Calculated properties

w-BN, +3% uniaxial strain along [0001] by PBE+D3(BJ) => volume 6 Å³ per atom; vs experimental value: unstrained BN (F-43m): volume 5.91 Å³/atom (diffraction)
Ba3Ti2ZrO9 [Cmmm], -2.4% biaxial strain in the (001) plane, other dimensions held by revTPSS (remark: doubtful) => hole mass (harmonic mean over directions) 1.209 m_e
monoclinic HfO2 [P21/c], at 2.5 GPa by PBEsol => electron effective mass 1.20 electron masses
TaNbC2 [R-3m], at 3 GPa by PBEsol (remark: without LO-TO splitting) => highest zone-center phonon 683 cm⁻¹